Q: What does LDA give for Bi4SeS3Te2 (space group Pm) (remark: doubtful: it includes the strain energy of another functional's geometry)?
A: The ΔH_mix relative to Bi₂Se₂Te (R3̄m) and Bi₂S₂Te (R3̄m) is 0.398 meV atom⁻¹.

Task: estimate the r2SCAN result for wolframite-type magnesium molybdate (space group #13) (-3.6% equibiaxial strain in (001)).
Answer: lattice constant a 4.521 angstrom, b 5.495 angstrom, unit-cell parameter c 5.014 angstrom, volumetric mass density 4.913 g/cc, average nearest-neighbour interatomic distance 1.845 angstrom and minimum first-shell distance around O 1.767 angstrom

Q: What does LDA give for Hg₃ZnSe₂Te₂ (space group #160)?
A: The V/N is 29.3 Å³ per atom.

Q: What does r2SCAN give for AcZn2VN4 (space group I-42m) (-2% uniaxial strain along [001]) (remark: without LO-TO splitting)?
A: The maximum zone-center phonon frequency (no LO-TO splitting) is 789 1/cm.

Q: What does HSE06+D3(BJ) give for strontium tin iodide (Sr₂SnI₆) (space group #12) (+3% equibiaxial strain in (001))?
A: The V/N is 43.4 Å³ per atom.

Q: What does r2SCAN give for Be2ZnSe3 (space group Cc) (+3.6% biaxial strain in the (001) plane) (remark: without LO-TO splitting)?
A: The maximum zone-center phonon frequency (no LO-TO splitting) is 511 1/cm.

Q: What does PBEsol give for hafnium zinc nitride (Hf₂ZnN) (space group #166)?
A: The θD^el is 366.0 K.

Task: estimate the HISS result for B₃GaN₄ (space group #156).
Answer: calculated band gap 5.16 eV

Task: estimate the r2SCAN+D3(BJ) result for diarsenic triselenide (As₂Se₃) (space group #12) (uniaxial [010] strain of -1%).
Answer: lattice constant a 13.67 angstrom, b 3.693 angstrom, unit-cell parameter c 9.539 angstrom, volumetric mass density 5.351 g/cc, average nearest-neighbour interatomic distance 2.477 angstrom and minimum first-shell distance around As 2.415 angstrom
In experiments on As2Se3 (C2/m), a = 13.37, b = 3.73, c = 9.31 Å (powder, diffraction, on the paper's own axes). In experiments on unstrained As2Se3 (amorphous), the density is 4.63 g/cm³.

Q: What does r2SCAN give for half-Heusler ZrCoBi (uniaxial [110] strain of -2%) (remark: without LO-TO splitting)?
A: The maximum zone-center phonon frequency (no LO-TO splitting) is 227 1/cm.

Q: What does LDA give for NaBiSSe (space group #160) (remark: doubtful)?
A: The hole effective mass mh* harmonically averaged over directions is 0.719 m_e.

Task: estimate the HSE12 result for YLiSTe (space group #166).
Answer: calculated band gap 3.11 eV

Q: What does HSE06 give for BaSiCl5F (space group I4mm)?
A: The calculated band gap is 4.92 eV.

Task: estimate the r2SCAN result for hafnium titanium gallium nitride (HfTi₃Ga₂N₂) (space group #156) (in the HfV₃Ga₂N₂ lattice).
Answer: average nearest-neighbour interatomic distance 2.221 angstrom and average nearest-neighbor distance at the 3-coordinate Ti site 2.051 angstrom

Q: What does HISS+SOC give for epsilon-tantalum(III) nitride (space group #189) (-1.6% equibiaxial strain in (0001))?
A: The density of states within about 0.2 eV of the Fermi energy is 0.057 states/eV per atom, the strain-induced change in total energy is 14.24 meV atom⁻¹ and the mean in-plane normal stress in the tension-positive convention is -12.88 GPa.

Task: estimate the r2SCAN result for ZnGeTeO6 (space group P312).
Answer: ΔEf -1.43 eV/atom